First-principles data

With PET-OMAD-S (machine-learned potential), we obtain for Sr3Zn6AsP2Sb3 (space group P31m, No. 157) a bulk elastic modulus of 54 GPa.

With PBEsol, we obtain for ordered Hf0.75Zr0.25S2 (space group P1, No. 1) a density ρ of 6.361 g cm⁻³, a mean NN distance of 2.507 Å, an a-axis length of 5.987 Å, a cell parameter along the b axis of 6.078 Å, a cell parameter along the c axis of 6.335 Å and an average distance from Zr to its 7 nearest neighbors of 2.605 Å.

Calculations on a (110)-oriented ordered W0.5Mo0.5N surface (space group Pmm2, No. 25) (7.0 Å slab) with PBEsol yield a work function φ of 3.9 eV.

Calculations on a 2D slab of 1T-stannic selenide (space group P-3m1, No. 164) (4-layer stack) with rev-vdW-DF2 yield an ionisation energy of 6.1 eV.

Calculations on Al3BP4 (space group Cm, No. 8) with PBE yield a minimum distance between any two atoms of 2.051 Å.

Calculations on a (001) slab of carbon (C) (space group Ia-3, No. 206) (slab thickness 6.7 Å, H-passivated) with HSE06@PBE yield a calculated energy band gap of 3.4 eV. In the lab, bulk C (diamond, Fd-3m) shows a band gap of 5.47 eV.

Calculations on a (110)-oriented CsRbPtCl6 surface (space group F-43m, No. 216) (3.7 Å slab) with PBE yield an ionisation energy of 6.6 eV.

With HSE06@PBE, we obtain for the (100) surface of HfZrO4 (space group P21) (10.1 Å film) a conduction band minimum below the vacuum level of 3.0 eV.

With r2SCAN+D4, we obtain for ordered In0.5Al0.5N (space group I-42d, No. 122) a calculated max. energy gap near EF of 1.806 eV and a calculated E_gap (HOMO-LUMO) of 1.806 eV. As measured, In0.5Al0.5N (alloy, wurtzite, P63mc) has an optical gap of 2.56 eV (film, sputtered on sapphire, degenerate n-type 10^20-10^21 cm-3, Burstein-Moss shifted).

Calculations on a (100)-oriented KNa2AsO4 surface (space group I-42m, No. 121) (14.3 Å slab) with SevenNet-l3i5 (machine-learned potential) yield a surface energy σ of 0.5 J/m².

With PBEsol, we obtain for the (11-20) surface of InAlSb2 (space group R3m) (6.7 Å film) (remark: doubtful) a work function φ of 4.7 eV.

With r2SCAN+rVV10+SOC, we obtain for a 2D slab of ordered Sn0.5Ge0.5F2 (space group P21, No. 4) (layer number N = 1) a hole effective mass mh* harmonically averaged over directions of 2.349 m_0.